{"compound": "GeTi3O8", "space_group": "R3m, rhombohedral", "system": "(0001) biaxial strain, ε = +3.6%", "method": "GFN1-xTB (tight binding)", "energy relative to the unstrained structure [meV per atom]": 18.98, "direction-averaged in-plane stress σ_ip (positive for tension) [GPa]": 3.997}
{"compound": "TaMo3As4", "space_group": "P-6m2", "method": "PBE", "cell length a [angstrom]": 6.750, "unit cell dimension c [angstrom]": 3.383, "crystal density [g/cm^3]": 9.562, "mean distance to the closest neighbouring atom [angstrom]": 2.575, "shortest Ta–neighbor distance in the first coordination shell [angstrom]": 2.605, "first-shell Ta bond distance (max.) [angstrom]": 2.605}
{"compound": "ScCs3Cl6", "space_group": "Fm-3m, cubic", "method": "r2SCAN", "computed E_gap [eV]": 4.65}
{"compound": "Al4CuRh", "space_group": "P4/mmm, tetragonal", "method": "PBEsol", "DOS within ~0.2 eV of E_F [states/eV per atom]": 0.452}
{"compound": "ordered Ge0.5Si1.5C3", "space_group": "Cm, monoclinic", "system": "(010) biaxial strain, ε = -1.2%", "method": "r2SCAN", "first-shell C bond distance (max.) [angstrom]": 1.663, "lattice strain Δd/d_0 of the (010) planes [%]": 0.805}
{"compound": "NbP", "space_group": "I41md, tetragonal", "system": "-3% biaxial (001) strain at constant perpendicular cell length", "measured": "unstrained NbP (non-centrosymmetric tetragonal, I41md): band gap 0 eV (metallic, no gap)", "method": "HSE06", "computed E_gap [eV]": 0.00}
{"compound": "ZnTh2", "space_group": "I4/mcm, tetragonal", "method": "r2SCAN+SOC", "computed E_gap [eV]": 0.00}
{"compound": "Zn3SeTe2", "space_group": "P3m1, trigonal", "method": "PET-OMat-S (machine-learned potential)", "bulk modulus K [GPa]": 45}